Formula  Symmetry  Case  measured  Theory  Remark  Highest Γ-point phonon frequency [1/cm]
MgSO4  Cmcm  -  MgSO4 (Pnma): highest zone-centre phonon 1256 cm⁻¹ (powder, Raman spectroscopy)  DFT (r2SCAN)  without LO-TO splitting  1244
cubic CaF2  -  +2% [110] uniaxial strain, lateral dimensions fixed  unstrained CaF2 (fluorite, Fm-3m): highest zone-centre phonon 320 cm⁻¹ (Raman spectroscopy)  DFT-PBEsol  without LO-TO splitting  315